Computed values

At the v2-sregTM level, Nb substituting for Ta (site 1 of 2) in Ta4AlB10 (space group P6/mmm) (25% Nb) shows a density of states N(E) averaged over approximately EF ± 0.4 eV of 0.259 states/eV per atom. According to PBEsol, the point defect O_i^× in scandium hafnium nitride (ScHf6N8) (space group No. 225) (relative to the pure elements, supercell of 30 atoms) has a ΔEf of 0.74 eV. According to r2SCAN+D3(BJ), a 2D form of calcium lead bromide (Ca2PbBr6) (space group No. 12) (thickness of 2 layers) has an EA of 3.26 eV. At the r2SCAN level, the (001) surface plane of calcium rhodium nitride (Ca2RhN2) (space group No. 139) (6.1 Å thin film) shows a surface energy of 0.90 J/m². At the PBEsol+DMFT level, the Fe-Al-Pt compound Fe8Al7Pt (space group No. 65) (middle dopant pair) shows a largest local d moment surviving at long times in the paramagnet of 0.743 Bohr magnetons and a maximum instantaneous local moment of a d shell of 1.826 Bohr magnetons. According to HSE06, lead hafnium niobium oxide (Pb2HfNbO6) (space group No. 225) (remark: doubtful: it includes the strain energy of another functional's geometry) has a formation energy per atom of -2.30 eV per atom. At the N12-SX level, CdZn4Se3Te2 (space group Imm2) shows a calculated minimum direct band gap of 1.868 eV. At the HSE06+D3 level, a 2D form of hafnium zirconium titanium sulfide (HfZr2TiS8) (space group No. 6) (1L) shows an EA of 5.28 eV. At the PET-OMat-S (machine-learned potential) level, As substituting for Sn (site 2 of 8) in Sn8Ge3Si5 (space group Pm) (1 in 16) shows an energy of substitution of -0.04 eV. According to HSE06, the (10-10) surface plane of ZnCN2 (space group No. 166) (9.3 Å thin film) has a surface energy of 0.75 J/m². At the PBEsol level, EuIn2Ir4Ge4 (space group I-42m) shows a V/N of 18.8 Å^3/atom. According to MACE-MPA-0+D3(BJ) (machine-learned potential), lead zinc telluride (PbZnTe2) (space group No. 160) has a lowest Γ-point phonon frequency excluding acoustic modes (imaginary reported as negative) of 26.01 cm^-1. At the HSE06 level, the point defect Te_S in LiCNS (space group No. 62) (on 1 of 16 sublattice sites) shows a unit-cell edge length a of 12.86 Å, a length of lattice vector b of 3.725 Å, a c-axis lattice parameter of 5.312 Å, a d_avg (doped site to nearest atom) of 2.008 Å and a change in average atomic volume of 3.013 %. At the HISS+SOC level, the (100) surface plane of In5As3Sb2 (space group No. 12) (9.3 Å thin film) shows a calculated energy band gap of 0.00 eV. In the lab, InAs0.6Sb0.4 (random alloy without CuPt ordering, F-43m) shows a band gap of 0.12 eV (film, 13 K, photoluminescence). At the HSE06 level, the point defect S_As in Rb2GeAs2 (space group No. 72) (on 1 of 12 sublattice sites) shows a calculated maximum bandgap in the neighbourhood of the Fermi energy of 0.814 eV, a calculated energy of the lowest unoccupied state relative to the highest occupied state of 0.814 eV, a total spin magnetic moment of the cell of 1 Bohr magnetons and a largest atomic spin magnetic moment of 0.193 Bohr magnetons. At the r2SCAN level, the (110) surface plane of Sr-Au-Bi compound Sr2Au2Bi (space group No. 65) (4.5 Å thin film) (remark: doubtful) shows a work function φ of 3.20 eV.